DFT results

Formula, Space group, System, Functional, Remark, Result, experiment
C8H6F3NO, P-1, -, r²SCAN+D3(BJ), doubtful: two programs disagree under rVV10, volume 10 Å³/atom, "volume 10.30 Å³/atom (150 K, diffraction)"
trigonal barium gold zinc phosphide Ba3Au2Zn2P4, P-3m1, 2 GPa, GGA-PBEsol, -, volume 23 Å³/atom, -
monoclinic WNb3S7Te, Pm, 3 GPa, SOGGA, -, electronic DOS in a window of about ±0.4 eV centered on the Fermi energy 0.607 states/eV per atom, -
Nb2Ru5, R-3m, -, PET-OMAD-S (machine-learned potential), -, shear modulus (VRH average) 72.77 GPa; isotropic Young's modulus in the Voigt–Reuss–Hill (VRH) scheme 199.7 GPa; elastic stiffness constant C11 416.2 GPa; elastic stiffness constant C12 201.2 GPa; elastic stiffness constant C13 156.5 GPa; elastic stiffness constant C33 476.4 GPa, -
monoclinic zirconium platinum sulfide ZrPtS4, P2/m, +1% biaxial strain parallel to (100), rev-vdW-DF2, -, computed bandgap 0.6 eV, -
monoclinic intermetallic V5Au7, C2/m, -, DFT-LDA, -, computed bandgap 0.0 eV, -
CuAuInSn2, P3m1, -, PET-OMat-S (machine-learned potential), -, formation energy per atom 0.0 eV atom⁻¹, -
CrB-type manganese monoboride, -, "(010) in-plane biaxial strain of +1.6%, no out-of-plane cell relaxation", HISS, -, magnetization M 1.4 μ_B/atom, "unstrained MnB (Cmcm): saturation moment per atom 0.77 μB (10 K, vibrating-sample magnetometry)"
tetragonal intermetallic MoPt5Cu4, P4/mmm, -, r²SCAN, -, volumetric mass density 15.95 g/cm³; mean nearest-neighbour distance 2.648 Å; a 2.762 Å; lattice constant c 18.08 Å; mean bond length between the Mo site and its 12 nearest neighbours 2.745 Å, -
trigonal Al2BN2As, P3m1, -, r²SCAN-L, -, electronic DOS in a window of about ±0.4 eV centered on the Fermi energy 0.100 states/eV per atom, -
K2NiF4-type Ba2ZrO4, -, uniaxial [001] strain of +2%, HSE, -, computed bandgap 4.7 eV, -
rhombohedral barium titanium hydride BaTiH4, R-3m, -, MACE-MPA-0 (machine-learned potential), -, shear modulus (VRH average) 23.89 GPa; isotropic Young's modulus in the Voigt–Reuss–Hill (VRH) scheme 59.81 GPa; elastic stiffness constant C11 58.78 GPa; elastic stiffness constant C12 22.46 GPa; elastic stiffness constant C13 25.31 GPa; elastic stiffness constant C33 113.2 GPa, -
orthorhombic intermetallic Ir3Rh3Pt2Al8, Fmm2, ordered Fmm2 structure with 57% unlike-atom pairs, rev-vdW-DF2, doubtful: it includes the strain energy of another functional's geometry, formation energy per atom -0.9 eV atom⁻¹, -
orthorhombic zinc chromium oxide ZnCrO2, Cmmm, -, LDA+U, -, magnetization M 0.0 μ_B/atom, -
orthorhombic lead zinc tin sulfide PbZn2SnS4, Pmmm, -, r²SCAN, -, formation energy per atom -0.4 eV atom⁻¹, -
cubic intermetallic MgSn, Pm-3m, -, r²SCAN, doubtful, mean carrier speed at the Fermi energy 13.98 10⁵ m/s, -
monoclinic lithium yttrium scandium sulfide Li2YScS4, P2/m, -, r²SCAN, -, computed smallest valence-to-conduction band gap at the same k-point 2.128 eV, -
rhombohedral Si2C3, R3m, 2 GPa, DFT-LDA, doubtful: the cell's symmetry or starting geometry may have kept it from a lower structure, electronic DOS in a window of about ±0.2 eV centered on the Fermi energy 0.135 states/eV per atom, -
trigonal Mo2VSe2Te4, P3m1, -, SCAN+rVV10, -, magnetization M 0.1 μ_B/atom, -
RhCu3Al6, P3m1, -, GGA-PBEsol, -, electronic DOS in a window of about ±0.2 eV centered on the Fermi energy 0.183 states/eV per atom; shear modulus (VRH average) 79.95 GPa; isotropic Young's modulus in the Voigt–Reuss–Hill (VRH) scheme 197.7 GPa; elastic stiffness constant C11 225.1 GPa; elastic stiffness constant C12 84.30 GPa; elastic stiffness constant C13 51.72 GPa, -
tetragonal intermetallic MnPtCu2, P4/mmm, -, HSE, -, magnetization M 1.2 μ_B/atom, -
monoclinic Ge2HCl5, P2_1/c, -, DFT-LDA, doubtful: it includes the strain energy of another functional's geometry, formation energy per atom -0.8 eV atom⁻¹, -
tetragonal In3P2Sb, I4/mmm, 2 GPa, HSE, -, computed bandgap 0.0 eV, -
triclinic C9H5N, P-1, 4 GPa, DFT-LDA, doubtful, average electron effective mass 2.07 mₑ, -
NiAs-type magnesium telluride, -, +4.5% biaxial strain parallel to (0001), PET-OMAD-S (machine-learned potential), -, energy difference ΔE with respect to the unstrained lattice 29.22 meV atom⁻¹; mean in-plane stress σ∥ (positive = tensile) 3.796 GPa, -
Cu3Au-type Pt3Sn, -, -, SCAN, -, electronic DOS in a window of about ±0.2 eV centered on the Fermi energy 0.294 states/eV per atom; mean carrier speed at the Fermi energy 3.370 10⁵ m/s, -
trigonal palladium gold telluride Pd2AuTe6, P-31m, +1.2% biaxial strain parallel to (0001), r²SCAN, -, a 7.217 Å; lattice constant c 5.113 Å; volumetric mass density 8.464 g/cm³; mean nearest-neighbour distance 2.752 Å; shortest Au–X distance (X in the first shell) 2.850 Å; maximum first-shell bond length around gold 2.850 Å, -
Sc3Sb2Bi, P63/mmc, -, GGA-PBEsol, -, electronic DOS in a window of about ±0.4 eV centered on the Fermi energy 0.275 states/eV per atom, -
cubic uranium arsenide U3As4, I-43d, -, GGA-PBEsol, -, formation energy per atom -0.7 eV atom⁻¹, formation enthalpy -720 kJ/mol (298 K)
Pb3Cu2SSe4, R3m, -, PET-OMat-S (machine-learned potential), -, formation energy per atom -0.3 eV atom⁻¹, -
monoclinic copper cadmium aluminum telluride CuCdAlTe3, Cm, -, GGA-PBEsol, -, average electron effective mass 0.08 mₑ, -
tetragonal intermetallic Rh8Au, I4/mmm, with the lattice vectors of Rh8Ni, r²SCAN, -, electronic DOS in a window of about ±0.2 eV centered on the Fermi energy 1.377 states/eV per atom, -